Computed values

As measured, CoPd (phase not stated) has a saturation moment per atom of 1.16 μB. Calculations on CoPd (Pmma, no. 51) with r2SCAN-L yield a magnetic moment per atom of 1.14 μB/atom.

With BEEF-vdW, we obtain for Mn2AuC (R-3m, no. 166) a magnetic moment per atom of 1.22 μB/atom.

Calculations on SrFeOsO6 (P312, no. 149) with PBEsol+SOC (remark: doubtful) yield a magnetic moment per atom of 0.02 μB/atom.

Calculations on Mn2Co4ZnIn (P4/mmm, no. 123) with OFR2 yield a magnetic moment per atom of 1.03 μB/atom.

With DFT (PBEsol), we obtain for gamma-Ni(111) (14.0 Å film) (remark: doubtful) a magnetic moment per atom of 0.64 μB/atom.

With DFT (PBEsol), we obtain for IrRh2Co2Ni3 (Fmmm) a magnetic moment per atom of 0.78 μB/atom.

Calculations on NiBi2F8 (C2/m, no. 12) with rVV10 (remark: not the ground state) yield a magnetic moment per atom of 0.18 μB/atom.

With r2SCAN meta-GGA, we obtain for the (101) surface of Ti5Mn4Cu (P4/mmm) (11.6 Å film) (remark: doubtful) a magnetic moment per atom of 0.41 μB/atom.

Calculations on Pd5Ni7(100) (C2/m, no. 12) (17.5 Å film) with DFT (PBEsol) yield a magnetic moment per atom of 0.56 μB/atom.

Calculations on Ti4Fe2As3 (Amm2) with HSE06 hybrid DFT yield a magnetic moment per atom of 0.56 μB/atom.

Calculations on Sr2FeNbO6(010) (P2_1/c, no. 14) (8.3 Å film) with HSE06 hybrid DFT (remark: not the ground state) yield a magnetic moment per atom of 0.50 μB/atom.

As measured, Ba2CoWO6 (Fm-3m) has a saturation moment per atom of 0.21 μB (in a saturating field, 1.6 K, pulsed-field magnetization). Calculations on double perovskite Ba2CoWO6 with DFT (PBEsol) yield a magnetic moment per atom of 0.30 μB/atom.

Calculations on Mg4ZnNi3O8 (P-6m2, no. 187) with DFT (PBEsol) yield a magnetic moment per atom of 0.14 μB/atom.

Calculations on AmCl3(0001) (P6_3/m, no. 176) (8.2 Å film) with LDA+U yield a magnetic moment per atom of 1.50 μB/atom.

Calculations on CuTa2O6 (P-1) with r2SCAN+rVV10 (remark: not the ground state) yield a magnetic moment per atom of 0.11 μB/atom.

With vdW-DF-cx, we obtain for MnFe2Ni(11-20) (P3m1, no. 156) (7.3 Å film) a magnetic moment per atom of 2.42 μB/atom.

With r2SCAN meta-GGA, we obtain for the (10-10) surface of Ir5Co (P-62m) (16.1 Å film) (remark: not the ground state) a magnetic moment per atom of 0.44 μB/atom.

With DFT (PBEsol), we obtain for L12 Mn3Sb(111) (Pm-3m, no. 221) (4.3 Å film) (remark: doubtful) a magnetic moment per atom of 1.62 μB/atom.

With r2SCAN meta-GGA, we obtain for the (100) surface of Mn2B (I4/mcm) (10.0 Å film) a magnetic moment per atom of 1.33 μB/atom.

Calculations on RuNi4Ag3 (P1, no. 1) with HSE06 hybrid DFT yield a magnetic moment per atom of 0.69 μB/atom.

Calculations on VSiSb(100) (P4/nmm, no. 129) (3.5 Å film) with DFT (PBEsol) yield a magnetic moment per atom of 0.55 μB/atom.

Calculations on the (110) surface of NbRhSb (F-43m) (8.7 Å film) with HSE06 hybrid DFT yield a magnetic moment per atom of 0.00 μB/atom.

With AM05, we obtain for Nb2TiVS2O6 (Amm2, no. 38) a magnetic moment per atom of 0.17 μB/atom.

With optB88-vdW, we obtain for BaRuPtO6 (P312) a magnetic moment per atom of 0.22 μB/atom.

With r2SCAN meta-GGA, we obtain for a (100) film of Fe2Pd3Ni (about 12 Å thick ({112} on the underlying tetragonal axes), with Co for the outermost Fe) (remark: doubtful: the cell isn't fully relaxed) a magnetic moment per atom of 1.30 μB/atom.

Calculations on the (001) surface of NaCrF6 (Fm-3m) (4.1 Å film) with DFT-LDA yield a magnetic moment per atom of 0.12 μB/atom.

With DFT (PBEsol), we obtain for Fe8Si(110) (I4/mmm, no. 139) (10.3 Å film) a magnetic moment per atom of 2.00 μB/atom.

Calculations on a film, in (100) orientation, of TaNb2W2Mo (about 10 Å thick (on the ordered crystal's own axes), with Co for the outermost Mo) with DFT (PBEsol) yield a magnetic moment per atom of 0.07 μB/atom.

Calculations on Fe6Ga(0001) (R-3m, no. 166) (5.7 Å film) with HISS (remark: doubtful: the cells may be in different spin or electronic states, so their differences needn't come from the stated change) yield a magnetic moment per atom of 2.56 μB/atom.

Calculations on B1 NpS with HISS yield a magnetic moment per atom of 1.63 μB/atom.

With DFT (PBEsol), we obtain for the (10-11) surface of Mn3Sn2 (R-3m) (8.9 Å film) (remark: not the ground state; doubtful: the cells may be in different spin or electronic states, so their differences needn't come from the stated change) a magnetic moment per atom of 0.14 μB/atom.

Calculations on the (11-20) surface of CoOsF6 (R-3) (13.0 Å film) with vdW-DF2 (remark: doubtful) yield a magnetic moment per atom of 0.33 μB/atom.